Ga4P3As (space group #156), -0.5% isotropic strain within the (11-20) plane by r2SCAN meta-GGA (remark: without LO-TO splitting) => maximum zone-center phonon frequency (no LO-TO splitting) 386 cm-1
Y2RuSi (space group #38) by HSE06 hybrid DFT (remark: without LO-TO splitting) => maximum zone-center phonon frequency (no LO-TO splitting) 337 cm-1
MnPt2Ga (space group #225) by HSEsol (remark: without LO-TO splitting) => maximum zone-center phonon frequency (no LO-TO splitting) 231 cm-1
SrY3Zn2 (space group #123) by PET-OMAD-S (machine-learned potential) (remark: without LO-TO splitting) => maximum zone-center phonon frequency (no LO-TO splitting) 145 cm-1
Hf2PbGeO8 (space group #35) by DFT (PBEsol) (remark: without LO-TO splitting) => maximum zone-center phonon frequency (no LO-TO splitting) 760 cm-1
Mn3HgS2Te2 (space group P3m1) by r2SCAN meta-GGA (remark: not the ground state; without LO-TO splitting) => maximum zone-center phonon frequency (no LO-TO splitting) 300 cm-1
La2OCl (space group R-3m) by BEEF-vdW (remark: without LO-TO splitting) => maximum zone-center phonon frequency (no LO-TO splitting) 305 cm-1
BaSrAuBi (space group #216) by DFT-LDA (remark: without LO-TO splitting) => maximum zone-center phonon frequency (no LO-TO splitting) 108 cm-1
AgCuCdSnSeS3 (space group #1), -3% isotropic strain within the (010) plane by DFT (PBEsol) (remark: without LO-TO splitting) => maximum zone-center phonon frequency (no LO-TO splitting) 321 cm-1
silver thiogallate (space group #9) by DFT (PBEsol) (remark: doubtful: it relaxed to a cell whose proportions differ from the given one's by over 8%; without LO-TO splitting) => maximum zone-center phonon frequency (no LO-TO splitting) 351 cm-1 [experimental value: AgGaS2 (I-42d): highest zone-centre phonon 368 cm⁻¹ (a transverse E mode)]
NiInCu2 (space group #119) by HISS (remark: without LO-TO splitting) => maximum zone-center phonon frequency (no LO-TO splitting) 223 cm-1
Zn3Mg2STe4 (space group #160), at the lattice parameters of Cd3Mg2STe4 by DFT (PBEsol) (remark: without LO-TO splitting) => maximum zone-center phonon frequency (no LO-TO splitting) 316 cm-1
VPd (space group Pmma) by r2SCAN meta-GGA (remark: without LO-TO splitting) => maximum zone-center phonon frequency (no LO-TO splitting) 237 cm-1
TaAg2Al3 (space group #99) by MACE-MPA-0 (machine-learned potential) (remark: without LO-TO splitting) => maximum zone-center phonon frequency (no LO-TO splitting) 266 cm-1
BaPt3P (space group #99) by DFT (PBEsol) (remark: without LO-TO splitting) => maximum zone-center phonon frequency (no LO-TO splitting) 355 cm-1
chalcopyrite AgTlSe2 by r2SCAN meta-GGA (remark: without LO-TO splitting) => maximum zone-center phonon frequency (no LO-TO splitting) 175 cm-1
tetragonal perovskite SRO (space group #140), biaxially strained by +1% in the (110) plane, cell otherwise fixed by r2SCAN meta-GGA (remark: without LO-TO splitting) => maximum zone-center phonon frequency (no LO-TO splitting) 626 cm-1
ZnCd3SSe2Te (space group #8) by HSE03 (remark: without LO-TO splitting) => maximum zone-center phonon frequency (no LO-TO splitting) 262 cm-1
RbLaS2 (space group R-3m) by DFT (PBEsol) (remark: without LO-TO splitting) => maximum zone-center phonon frequency (no LO-TO splitting) 239 cm-1
L12 NbIr3, uniaxially strained by +3% along [111] by HSE06 hybrid DFT (remark: without LO-TO splitting) => maximum zone-center phonon frequency (no LO-TO splitting) 193 cm-1
infinite-layer SrCuO2 (space group P4/mmm) by HSE06 hybrid DFT (remark: without LO-TO splitting) => maximum zone-center phonon frequency (no LO-TO splitting) 511 cm-1 [experimental value: SrCuO2 (Cmcm): highest zone-centre phonon 580 cm⁻¹ (single crystal, polarized far-infrared reflectivity fit)]
Rb2CsKAg4Se4 (space group #12), at the lattice parameters of Rb2CsKAg4Te4 by r2SCAN meta-GGA (remark: without LO-TO splitting) => maximum zone-center phonon frequency (no LO-TO splitting) 128 cm-1
ZnAlSbTe (space group #160) by PET-OMAD-S+D3(BJ) (machine-learned potential) (remark: without LO-TO splitting) => maximum zone-center phonon frequency (no LO-TO splitting) 333 cm-1
RbCaSbI6 (space group #149), +0.75% isotropic strain within the (0001) plane by PET-OMAD-S (machine-learned potential) (remark: without LO-TO splitting) => maximum zone-center phonon frequency (no LO-TO splitting) 181 cm-1
Cd2Zn2S3Te (space group R3m), -2% biaxial strain in the (0001) plane by MACE-MPA-0 (machine-learned potential) (remark: without LO-TO splitting) => maximum zone-center phonon frequency (no LO-TO splitting) 305 cm-1
PtSnS (space group #29) by r2SCAN meta-GGA (remark: without LO-TO splitting) => maximum zone-center phonon frequency (no LO-TO splitting) 330 cm-1
CaReF6 (space group R-3), -1% biaxial strain in the (11-20) plane by HSEsol (remark: without LO-TO splitting) => maximum zone-center phonon frequency (no LO-TO splitting) 681 cm-1
Au2ZnSiTe4 (space group I-42m) by r2SCAN meta-GGA (remark: without LO-TO splitting) => maximum zone-center phonon frequency (no LO-TO splitting) 327 cm-1
ZnScS2 (space group #166) by r2SCAN meta-GGA (remark: without LO-TO splitting) => maximum zone-center phonon frequency (no LO-TO splitting) 309 cm-1
Ti2MoAl (space group P4/mmm) by r2SCAN meta-GGA (remark: without LO-TO splitting) => maximum zone-center phonon frequency (no LO-TO splitting) 320 cm-1
HfMoSn (space group #139) by r2SCAN meta-GGA (remark: without LO-TO splitting) => maximum zone-center phonon frequency (no LO-TO splitting) 235 cm-1
V5Zn (space group Cmmm) by HSE06 hybrid DFT (remark: without LO-TO splitting) => maximum zone-center phonon frequency (no LO-TO splitting) 322 cm-1